Computed values

With r²SCAN, we obtain for the (101) Rh$_3$BSn surface (space group P4/mbm) (10.2 Å film) a surface formation energy of 2.06 J/m^2.
With LDA, we obtain for the (110) ZrPd$_2$In surface (space group P4/mmm) (4.8 Å film) a D(E) averaged from about 0.2 eV below to about 0.2 eV above E$_F$ of 0.892 states/eV per atom.
Calculations on SiSTe (space group P21/c) with PET-OMAD-S+D3(BJ) (machine-learned potential) yield a Hill shear modulus of 13.81 GPa, a VRH-averaged elastic modulus E of 34.39 GPa and a Voigt-Reuss-Hill Poisson ratio ν$_{VRH}$ of 0.245.
Calculations on the point defect In$_{\mathrm{Au}}$ in Pt$_9$AuCu$_2$ (space group P4/mmm) (1 in 4) with r2SCAN+SOC yield a D(E) averaged from about 0.4 eV below to about 0.4 eV above E$_F$ of 0.834 states/eV per atom.
Calculations on the point defect B$_{\mathrm{Ga}}$ (next to 1 As and 3 P) in InGa$_3$P$_3$As (space group Amm2) (1 in 12) with r²SCAN yield an a of 3.919 Å, a cell length b of 7.876 Å, a cell length c of 11.17 Å, a mean distance between the dopant and its 4 nearest neighbours of 2.104 Å and a relative change in mean atomic volume of -2.950 %.
Calculations on ScZrTiNbC$_4$ (space group Imma) with r²SCAN yield a density ρ of 5.771 g cm⁻³, an average distance from each atom to its closest neighbor of 2.260 Å, an a of 6.434 Å, a cell length b of 9.048 Å, a cell length c of 6.426 Å and an average distance between Zr and its 6 nearest neighbours of 2.270 Å.
With PBEsol+DMFT, we obtain for the (100) CaIrFeGe$_2$ surface (space group I-4m2) (8.1 Å film) a maximum long-time d-shell magnetic moment in the paramagnetic phase of 2.008 μ_B and a maximum equal-time d-shell moment of 2.351 μ_B.
Calculations on the point defect Sb$_{\mathrm{Te}}$ (next to 2 Cd and 2 Hg) in Cd$_3$HgSe$_2$Te$_2$ (space group Cm) (1 in 8) with PBEsol yield a calculated gap between the highest occupied and lowest unoccupied levels of 0.000 eV.
With HSEsol, we obtain for Cu3NiTe2Se2 (space group Cmm2) a calculated electronic band gap of 0.00 eV.
Calculations on the (100) CaNiO$_3$ surface (space group I4/mcm) (7.6 Å film) with vdW-DF2 (remark: doubtful: it includes the strain energy of another functional's geometry) yield a surface formation energy of 0.90 J/m^2.
With r²SCAN, we obtain for Cr substituting for Mn in MnCo2Ge (space group Fm-3m) (25% Cr) a D(E) averaged from about 0.4 eV below to about 0.4 eV above E$_F$ of 0.371 states/eV per atom, a spin polarization ratio near the Fermi energy of 74.14 %, a total magnetic moment per cell of 19.02 μ_B and a highest spin magnetic moment among all atomic sites of 3.265 μ_B.
Calculations on a two-dimensional crystal of CdCl$_2$ (space group R-3m) (3 layers) with r²SCAN yield an EA of 3.98 eV.
With SevenNet-0 (machine-learned potential), we obtain for the point defect Mn$_{\mathrm{Ti}}$ in TiRhAs (space group P31m) (1 in 9) a ΔE$_{sub}$ of 1.34 eV.
With HISS, we obtain for W substituting for Hf in HfFe4Al (space group F-43m) (1 in 4) a D(E) averaged from about 0.4 eV below to about 0.4 eV above E$_F$ of 0.463 states/eV per atom, a spin polarization ratio near the Fermi energy of -30.03 %, a total magnetic moment per cell of 38.82 μ_B and a highest spin magnetic moment among all atomic sites of 2.951 μ_B.
With PET-OMAD-S+D3(BJ) (machine-learned potential), we obtain for Si$_2$Ge$_3$C$_3$ (space group Cm) an average volume per atom of 13.3 Å^3/atom.
With r²SCAN, we obtain for the point defect In$_{\mathrm{Cu}}^{0}$ in CoCuIn$_2$ (space group P4/mmm) (32-atom cell, from the pure elements) an energy of formation of 1.37 eV.
Calculations on the point defect K$_{\mathrm{Ba}}$ in Ba$_2$HfTaO$_6$ (space group Fm-3m) (1 in 8) with r²SCAN yield an a of 8.247 Å, a mean distance between the dopant and its 12 nearest neighbours of 2.945 Å and a relative change in mean atomic volume of -0.702 %.
With PBEsol, we obtain for H$_4$Mn$_2$P$_2$SO$_9$ (space group P1) (close pair) (remark: not the ground state) an a of 6.872 Å, a cell length b of 7.747 Å, a cell length c of 8.053 Å and a shortest S–S distance of 3.150 Å.
With BEEF-vdW, we obtain for the (101) surface of Mn2FeB2 (space group P4/mbm) (9.0 Å film) a work function φ of 4.50 eV.
With HSE06, we obtain for the (110) surface of YTaN2O (space group Pmc21) (9.4 Å film) a calculated smallest direct gap of 3.602 eV. Measurements on bulk YTaN2O (alloy, Pnma) find a band gap of 2.1 eV (diffuse reflectance).
With BEEF-vdW, we obtain for the point defect Zn$_{\mathrm{In}}$ in Sc$_2$InAlC (space group P4/mmm) (12.5% Zn) a D(E) averaged from about 0.4 eV below to about 0.4 eV above E$_F$ of 0.323 states/eV per atom.
With PBEsol+DMFT, we obtain for the point defect Zn$_{\mathrm{Si}}$ in Co$_3$Si (space group I4/mcm) (1 in 8) a maximum long-time d-shell magnetic moment in the paramagnetic phase of 0.491 μ_B and a maximum equal-time d-shell moment of 1.485 μ_B.
Calculations on the point defect In$_{\mathrm{Sn}}$ in NiSnF$_6$ (space group R-3) (1 in 4) with r2SCAN+rVV10 yield a total magnetic moment per cell of 9 μ_B and a highest spin magnetic moment among all atomic sites of 1.938 μ_B.
With r2SCAN+rVV10, we obtain for the (11-20) Cr$_2$TaNbC$_4$ surface (space group R-3m) (4.6 Å film) a D(E) averaged from about 0.2 eV below to about 0.2 eV above E$_F$ of 0.488 states/eV per atom, a spin polarization ratio near the Fermi energy of 27.78 % and a highest spin magnetic moment among all atomic sites of 1.789 μ_B.